Calculated properties

Compound & Symmetry & Case & Method & Remark & Result & experiment \\
\hline
2H-vanadium ditelluride & - & - & r2SCAN+rVV10 & - & net spin moment 0.35 μB/atom & - \\
Zr3AlC2N2 & P3m1 & - & GGA-PBEsol & - & volume per atom 13.7 Å3/atom & - \\
Sc2SSe2 & Immm & +3% biaxial strain in the (001) plane, other dimensions held & r²SCAN & - & nearest-neighbor distance averaged over all atoms 2.663 Å; distance from sulfur to the closest atom in its first coordination shell 2.645 Å; maximum first-shell bond length around sulfur 2.645 Å & - \\
Bi2 Mn1 O6 & P3̄1m & - & HSE & not the ground state; doubtful & volume per atom 13.3 Å3/atom & - \\
ordered Mg₀.₅Zn₀.₅Te & I4̄2d & +0.5% isotropic strain within the (110) plane & HSE & - & volume per atom 31.5 Å3/atom & - \\
Ag2 Al1 In1 S2 Se2 & C2 & - & r²SCAN & - & theoretical direct band gap 1.353 eV & - \\
ordered Sn₀.₃₇₅Ge₀.₃₇₅Si₀.₂₅ & R3m & - & HSE & - & density of states within about 0.2 eV of the Fermi energy 0.073 states/eV per atom & - \\
InGa3N4 & R3m & - & SevenNet-0 (machine-learned potential) & without LO-TO splitting & maximum zone-center phonon frequency (no LO-TO splitting) 653 1/cm & - \\
Ag2 Hg1 S1 Se3 Sn1 & Cm & - & HSE & - & theoretical E_gap 0.46 eV & - \\
Cu1 Ir2 Ta1 & P4/mmm & - & LDA & - & volume per atom 13.9 Å3/atom & - \\
Cd1 Mg4 Rh1 & P4/mmm & - & PET-OMAD-S (machine-learned potential) & doubtful: it relaxed to a cell whose proportions differ from the given one's by over 8%; without LO-TO splitting & maximum zone-center phonon frequency (no LO-TO splitting) 346 1/cm & - \\
CdCN2 & R-3m & -0.75% uniaxial strain along [11-20] & BLYP & - & volume per atom 14.2 Å3/atom & unstrained CdCN2 (R-3m): volume = 13.10 Å³/atom (diffraction) \\
As1 Ba1 Bi1 & P2₁/m & - & mBEEF & doubtful & density of states within about 0.2 eV of the Fermi energy 0.319 states/eV per atom & - \\
Zr2AgAl & Pmm2 & - & PET-MAD-S 1.6 (machine-learned potential) & doubtful: it relaxed to a cell whose proportions differ from the given one's by over 8% & minimum optical phonon frequency ω_min at the Γ point (imaginary modes negative) 34.82 1/cm & - \\
Mg2SnGeO6 & C2/m & - & r2SCAN-L & doubtful & mh* (harmonic average over directions) 1.964 mₑ & - \\
Mn3 Ni2 & P4/mmm & - & r²SCAN & doubtful & K0 122 GPa & - \\
Re3 Si4 & I4/mmm & - & HSE & without LO-TO splitting & maximum zone-center phonon frequency (no LO-TO splitting) 445 1/cm & - \\
Ir1 Mg1 Pt1 Ti1 & I4̄m2 & - & GGA-PBEsol & - & K0 197 GPa & - \\
Ga2 Li2 S3 Se1 & C2 & +6.75% shear, axes [001] and [010] & r²SCAN & - & theoretical E_gap 3.33 eV & - \\
Al1 Ga2 P3 & P3m1 & - & HSE & - & theoretical E_gap 2.19 eV & - \\
cubic tin telluride & - & - & HISS+SOC & doubtful: the gap is so narrow that the bands may be crossed or inverted & theoretical direct band gap 0.097 eV & band gap = 0.18 eV (NaCl type, 300 K) \\
RuCuAl6 & Fm-3m & - & LDA & without LO-TO splitting & maximum zone-center phonon frequency (no LO-TO splitting) 397 1/cm & - \\
BaTaNbO6 & Cm & - & rMGGAC & - & electron effective mass m* 1.36 mₑ & - \\
Au1 Pd1 Si2 Sr1 & I4̄m2 & -1.2% strain applied along the [110] axis & r²SCAN & without LO-TO splitting & maximum zone-center phonon frequency (no LO-TO splitting) 339 1/cm & - \\
Ag3 Bi1 Te4 & I4̄2m & - & r²SCAN & - & ΔEf -0.04 eV per atom & - \\
lithium metaborate & C2/c & - & PBEsol0 & - & theoretical E_gap 8.38 eV & LiBO2 (P21/c): optical gap = 7.56 eV (vacuum-UV transmission cutoff) \\
LiBaSb & P4/nmm & - & GGA-PBEsol & - & ΔEf -0.98 eV per atom & - \\
As3 Bi1 Tl4 & P4̄3m & - & HSE & - & theoretical E_gap 0.00 eV & - \\
Ga1 Li2 Te4 Tl1 & I4̄ & +1% strain applied along the [001] axis & PBEsol+D3(BJ) & - & volume per atom 29.8 Å3/atom & - \\
Co3 Sc2 Zr1 & P4/mmm & - & HSE & - & net spin moment 0.22 μB/atom & - \\
NbW & Cmmm & at 7.5 GPa & GGA-PBEsol & - & theoretical E_gap 0.00 eV & - \\
Nb1 Pt1 Ru2 & P4/mmm & +2.25% shear, axes [100] and [001] & HSE & - & theoretical E_gap 0.00 eV & - \\